Compound & Space group & System & Theory & Remark & Result & measured \\
\hline
AgMnO2 & P63/mmc & on the lattice of AgCoO2 & DFT-PBE & - & density of states within about 0.4 eV of the Fermi level 0.554 states/eV per atom; spin polarisation near the Fermi level -64.52 %; largest spin moment on one atom 2.167 μB & - \\
MnVO4 & P2_1/c & - & DFT (LDA) & - & density of states within about 0.4 eV of the Fermi level 0.525 states/eV per atom; spin polarisation near the Fermi level -4.30 %; largest spin moment on one atom 2.707 μB & - \\
beta-CuSe & - & - & DFT (r2SCAN) & - & density of states within about 0.4 eV of the Fermi level 0.352 states/eV per atom & - \\
NbS2 & - & sheet, on the lattice of MoS2 & DFT-PBE & - & density of states within about 0.4 eV of the Fermi level 0.488 states/eV per atom & - \\
Si2CGe & P3m1 & +3% biaxial strain in the (0001) plane, other dimensions held & DFT-PBEsol & - & density of states within about 0.4 eV of the Fermi level 0.164 states/eV per atom & - \\
NbMo2ReS8 & P3m1 & - & DFT (LDA) & - & density of states within about 0.4 eV of the Fermi level 0.410 states/eV per atom; largest spin moment on one atom 0.061 μB; spin polarisation near the Fermi level 2.55 % & - \\
SnTeClI & Cm & - & PBE+D3(BJ) & - & density of states within about 0.4 eV of the Fermi level 0.220 states/eV per atom & - \\
Fe15Co & Pm-3m & +2% uniaxial deformation along [001], cell otherwise fixed & DFT-PBEsol & - & density of states within about 0.4 eV of the Fermi level 0.836 states/eV per atom; spin polarisation near the Fermi level 22.77 %; largest spin moment on one atom 2.373 μB; uniaxial stress, positive in tension 5.585 GPa & - \\
WMoN2 & P-3m1 & - & DFT (r2SCAN) & - & density of states within about 0.4 eV of the Fermi level 0.439 states/eV per atom & - \\
WTiV2O8 & Pm & - & DFT (r2SCAN) & - & density of states within about 0.4 eV of the Fermi level 0.291 states/eV per atom; spin polarisation near the Fermi level 79.60 %; largest spin moment on one atom 1.644 μB & - \\
CdTe5 & Pmna & - & DFT (LDA) & - & density of states within about 0.4 eV of the Fermi level 0.515 states/eV per atom & - \\
CeYCo6B4 & P6/mmm & - & DFT-PBEsol & - & density of states within about 0.4 eV of the Fermi level 0.584 states/eV per atom & - \\
AuTlMn3O8 & Cm & - & DFT (r2SCAN) & - & density of states within about 0.4 eV of the Fermi level 0.184 states/eV per atom; spin polarisation near the Fermi level 6.12 %; largest spin moment on one atom 2.920 μB & - \\
Ge5CSi10 & P1 & - & DFT-PBEsol & - & density of states within about 0.4 eV of the Fermi level 0.070 states/eV per atom & - \\
VSn4S9Se & P3m1 & - & DFT (LDA) & - & density of states within about 0.4 eV of the Fermi level 0.202 states/eV per atom; spin polarisation near the Fermi level 62.39 %; largest spin moment on one atom 1.072 μB & - \\
Mn2FeTe3 & R32 & ε_biax = -2.25% in the (0001) plane & WC & - & density of states within about 0.4 eV of the Fermi level 1.036 states/eV per atom; spin polarisation near the Fermi level -39.22 %; largest spin moment on one atom 3.574 μB & - \\
Fe3P & I-4 & -0.5% [001] uniaxial strain & DFT-PBEsol & - & density of states within about 0.4 eV of the Fermi level 0.959 states/eV per atom; spin polarisation near the Fermi level -20.43 %; largest spin moment on one atom 2.046 μB; energy relative to the unstrained cell 0.179 meV/atom; uniaxial stress, positive in tension -1.309 GPa & unstrained Fe3P (I-4): ordered moment 1.83 μB (for Fe, neutron diffraction) \\
Bi3Sb3Se4S2 & P3m1 & at 3 GPa & DFT (LDA) & - & density of states within about 0.4 eV of the Fermi level 0.159 states/eV per atom & - \\
CoNi & R-3m & - & revTPSS & - & density of states within about 0.4 eV of the Fermi level 1.086 states/eV per atom; spin polarisation near the Fermi level -70.49 %; largest spin moment on one atom 1.653 μB & CoNi (alloy, Fm-3m): ordered moment 1.8 μB (for Co, neutron diffuse scattering) \\
PtNi3Ge2Si2 & Pm & -0.5% [010] uniaxial strain & DFT (LDA) & - & density of states within about 0.4 eV of the Fermi level 0.302 states/eV per atom & - \\
CrPtO2 & C2/m & - & DFT-PBE & doubtful: the average over energy may be far from the value at the Fermi level itself, and can even change the other way & density of states within about 0.4 eV of the Fermi level 0.169 states/eV per atom & - \\
Al3B5N8 & P3m1 & - & r2SCAN+D3(BJ) & - & density of states within about 0.4 eV of the Fermi level 0.163 states/eV per atom & - \\
MnMoN2 & P-6m2 & ε_biax = +2% in the (11-20) plane & DFT (r2SCAN) & - & density of states within about 0.4 eV of the Fermi level 0.432 states/eV per atom; largest spin moment on one atom 2.837 μB & - \\
Heusler LiAg2Sn & Fm-3m & - & PBE+D3 & doubtful & density of states within about 0.4 eV of the Fermi level 0.230 states/eV per atom & - \\
Pb3HfNb2O9 & Cmmm & at 6 GPa & DFT-PBEsol & - & density of states within about 0.4 eV of the Fermi level 0.293 states/eV per atom & - \\
Ag3Bi2PS6 & P-3m1 & - & TPSS & doubtful & density of states within about 0.4 eV of the Fermi level 0.084 states/eV per atom & - \\
TaMo3Se8 & Imm2 & - & r2SCAN+rVV10 & doubtful & density of states within about 0.4 eV of the Fermi level 0.255 states/eV per atom & - \\
K4CrPtF12 & R-3m & ε_biax = +1% in the (0001) plane & DFT-PBE & doubtful & density of states within about 0.4 eV of the Fermi level 0.218 states/eV per atom; spin polarisation near the Fermi level 97.61 % & - \\
Ta3Nb2VN6 & P3 & ε_biax = +1.2% in the (0001) plane & DFT (r2SCAN) & - & density of states within about 0.4 eV of the Fermi level 0.139 states/eV per atom; energy relative to the unstrained cell 6.664 meV/atom; mean in-plane stress, positive in tension 7.902 GPa & - \\
SbB5P6 & P-62m & pressurized to 2 GPa & r2SCAN+D3(BJ) & - & density of states within about 0.4 eV of the Fermi level 0.265 states/eV per atom & - \\
Li2SrTa2S7 & I4/mmm & pressurized to 4 GPa & AM05 & doubtful: the average over energy may be far from the value at the Fermi level itself, and can even change the other way & density of states within about 0.4 eV of the Fermi level 0.162 states/eV per atom & - \\
RuH3 & R-3c & - & DFT-PBE & - & density of states within about 0.4 eV of the Fermi level 0.478 states/eV per atom; spin polarisation near the Fermi level -13.17 %; largest spin moment on one atom 0.326 μB & - \\